Simulation summary

| Crystal | Symmetry | System | Functional | Calculated Eg^dir [eV] | experiment |
|---|---|---|---|---|---|
| ordered Ge0.25Si0.75 | P3m1, no. 156 | - | HSE06@PBE | 1.209 | - |
| Janus SnSSe | - | - | hybrid DFT (HSE06) | 2.107 | - |
| niningerite (magnesium sulphide) | - | -0.5% uniaxial strain along [001] | GW (G0W0@PBE) | 5.277 | - |
| ZnIn2Te4 | I-4 | - | DFT (LDA) | 0.770 | smallest direct gap 1.87 eV (reflectivity) |
| MgS2 | R-3m, no. 166 | +4.5% shear strain between [0001] and [1-100] | HSE06@PBE | 2.134 | - |
| ordered GeSe0.75Te0.25 | Pm, no. 6 | -2% biaxial strain in the (001) plane | PBE0@PBE | 1.668 | - |
| Si2CN4 | Aea2, no. 41 | +1.2% biaxial strain in the (001) plane | HSE06@PBE | 5.786 | - |
| sillimanite (Al2SiO5) | Pnma | +1.6% biaxial strain in the (100) plane | DFT (r2SCAN) | 5.941 | unstrained Al2SiO5 (Pnma): band gap 9.1 eV (single crystal, XPS valence edge plus core-level electron energy loss onset) |
| ordered Cd0.5Zn0.5Se0.5Te0.5 | P3m1, no. 156 | -0.8% uniaxial strain along [11-20] | HSE06@PBE | 1.529 | - |
| Mg3Y2As4 | P-43m, no. 215 | +1.5% biaxial strain in the (001) plane | RPBE | 1.738 | - |
| zinc-blende gallium(III) nitride | F-43m, no. 216 | - | LDA (VWN) | 1.657 | band gap 3.23 eV (zincblende, direct, modulated photoreflectance) |
| MgZn3Se2Te2 | P3m1 | - | hybrid DFT (HSE06) | 1.746 | - |
| BaSrHfPbO6 | Pmm2, no. 25 | on the lattice of BaSrHfTiO6 | hybrid DFT (HSE06) | 4.370 | - |
| GeSi11 | P3m1, no. 156 | on the lattice of SnSi11 | hybrid DFT (HSE06) | 1.975 | - |
| Ba2TiPbO6 | P4/mmm, no. 123 | - | hybrid DFT (HSE06) | 2.476 | - |
| rutile hafnium dioxide | P42/mnm, no. 136 | - | DFT (r2SCAN) | 4.453 | HfO2 (phase not stated): smallest direct gap 5.9 eV |